First-principles data

Calculations on TiV3O8 (space group P2/m) with PW91 yield a magnetic moment per atom of 0.2 μB per atom.
With DFT (PBEsol), we obtain for RuNiGe2 (space group Pmc21) a mean atomic volume of 14 Å3/atom.
With DFT (r2SCAN), we obtain for the (001) surface plane of ordered Sn0.5Ge0.5O2 (space group I4_1/a) (8.0 Å thick film) a surface energy of 0.8 J/m^2.
With PET-OMat-S (machine-learned potential), we obtain for Pt5PdSi3 (space group C2) (remark: without LO-TO splitting) a top zone-centre optical mode of 345 cm^-1.
With DFT (r2SCAN), we obtain for the (111) surface plane of delta′-LiAl3 (space group Pm-3m) (14.0 Å thick film) a density of states N(E) averaged over approximately EF ± 0.2 eV of 0.361 states/eV per atom.
Calculations on the point defect Se_As (site 2 of 4) in ordered GaAs0.8Sb0.2 (space group Cm) (site fraction 1/12) with revPBE+D3(BJ) (remark: doubtful: it includes the strain energy of another functional's geometry) yield a ΔE_sub of 0.1 eV.
Calculations on the neutral point defect V_N in Li3N (space group P6/mmm) (32 atoms per supercell) with hybrid DFT (HSE06) (remark: doubtful) yield a total magnetization of the cell of 0.250 μB and a maximum local spin moment of 0.035 μB.
Calculations on the (001) surface plane of Ag (10.1 Å thick film) with DFT (PBEsol) yield a ⟨dNN⟩ of 2.843 Å, a geometric slab thickness excluding atomic radii of 8.046 Å and a shortest interatomic distance of 2.837 Å.
With DFT (PBEsol), we obtain for wurtzite MgS (space group P63mc) (under +1.6% of biaxial strain in the (0001) plane) a lattice constant a of 4.090 Å and a lattice parameter c of 6.291 Å.
With RPBE+D3, we obtain for the (111) surface plane of Cu3Au-type LiAu3 (4.6 Å thick film) (remark: doubtful) a density of states N(E) averaged over approximately EF ± 0.2 eV of 0.195 states/eV per atom.
With MACE-MPA-0 (machine-learned potential), we obtain for HfSn2SiO8 (space group C2) a modulus of rigidity (Hill average) of 11.14 GPa, an E_VRH of 28.01 GPa, a maximum zone-centre vibrational frequency of the computational cell of 939.6 cm^-1 and a mixing enthalpy with respect to C2 HfSi3O8 and C2 HfSn3O8 of 15.04 meV/atom.
With DFT (PBE), we obtain for the neutral point defect V_N in GdInN2 (space group R-3m) (28 atoms per supercell) a mean outward displacement of first-shell atoms from the defect site of 0.024 Å and a maximum displacement of a host atom from its unrelaxed position of 0.075 Å.
Calculations on the point defect S_N in CrMo3C2N2 (space group P-3m1) (site fraction 1/8) with DFT (PBEsol) (remark: doubtful) yield a density of states N(E) averaged over approximately EF ± 0.4 eV of 0.385 states/eV per atom.
With PBE+D3(BJ), we obtain for a two-dimensional (2D) nanosheet of Sb2S3 (space group Pnma) (N = 2 layers) an IP of 5.3 eV.
Calculations on LiSbS2 (space group C2/c) with DFT (PBEsol) yield a lattice constant a of 7.588 Å, a lattice constant b of 7.593 Å, a lattice parameter c of 6.650 Å, a mass density of 4.068 g/cm3, a ⟨dNN⟩ of 2.628 Å and an angle between the a and c axes of the conventional cell of 124.7 degrees. Experimentally, it has a = 8.021, b = 7.924, c = 6.699 Å (293 K, powder X-ray diffraction, on the paper's own axes).
With DFT (PBEsol), we obtain for ordered Sn0.125Ge0.625Si0.25 (space group P3m1) a density of states N(E) averaged over approximately EF ± 0.4 eV of 0.104 states/eV per atom.
Calculations on the (101) surface of EuFe2As2 (space group I4/mmm) (3.7 Å film) with DFT (PBEsol) yield a ⟨dNN⟩ of 2.418 Å, a geometric slab thickness excluding atomic radii of 2.949 Å and a shortest interatomic distance of 2.289 Å.
With DFT (PBE), we obtain for the (100) surface plane of ordered Hf0.5Ti0.5O2 (space group Pmn2_1) (7.8 Å thick film) a surface energy of 0.5 J/m^2.
With vdW-DF-cx, we obtain for the neutral point defect V_Si in ordered Ge0.5Si0.5O2 (space group Cmmm) (24 atoms per supercell) (remark: doubtful: the moment doesn't fit the electron count, so bands are partly filled on this k-mesh) a total magnetization of the cell of 3.668 μB and a maximum local spin moment of 0.472 μB.
With DFT (PBE), we obtain for the (110) surface plane of β-Cu2P2O7 (5.2 Å thick film) a maximum local spin moment of 0.574 μB.
With PBE+D3(BJ), we obtain for a sheet of Al2SeS (space group P3m1) (2 layers) a ⟨dNN⟩ of 2.383 Å, a separation of the outermost nuclei along the surface normal of 12.75 Å and a mean interlayer distance of 7.839 Å.
With rev-vdW-DF2, we obtain for PtSSe (space group P3m1) a lattice constant a of 3.682 Å.
With WC, we obtain for the (001) surface plane of SrPtIn2 (space group Cmcm) (11.8 Å thick film) a WF of 3.7 eV.
With DFT (PBEsol), we obtain for the neutral point defect Cu_i in ordered Sn0.5Ge0.5 (space group P3m1) (24-atom host supercell, Ge-rich regime) a formation energy E_f of 1.2 eV.
Calculations on KLaNb2O6 (space group P4/mmm) with DFT (PBE) yield a calculated band gap of 0.0 eV.
With WC, we obtain for a two-dimensional (2D) nanosheet of Hf4Se3STe4 (remark: doubtful: it includes the strain energy of another functional's geometry) a ΔE_mix vs. isostructural 2D HfSeTe and 2D HfSTe of -0.548 meV/atom.
With optB88-vdW, we obtain for the point defect Ba_K in perovskite KMgH3 (site fraction 1/8) (remark: doubtful) a total magnetization of the cell of 0.333 μB and a maximum local spin moment of 0.024 μB.
With DFT (r2SCAN), we obtain for Th2AsPTe2 (space group P-4m2) a mean atomic volume of 27 Å3/atom.
With DFT (PBE), we obtain for the (0001) surface plane of InGaO3 (space group R-3) (18.8 Å thick film) an IP of 6.2 eV.
With PBE0@PBE, we obtain for a two-dimensional (2D) nanosheet of WMoSe2Te2 (space group Pm) (N = 3 layers) (remark: doubtful) an electron affinity χ of 3.3 eV.
Calculations on Pb substituting for Ti (site 2 of 2) in ZrTi4N5 (space group C2/m) (1 in 12) with DFT (r2SCAN) yield a density of states N(E) averaged over approximately EF ± 0.4 eV of 0.384 states/eV per atom.
Calculations on the point defect B_Si (site 3 of 3) in Si3C (space group Imm2) (site fraction 1/24) with DFT (r2SCAN) yield a ΔE_sub of 0.9 eV.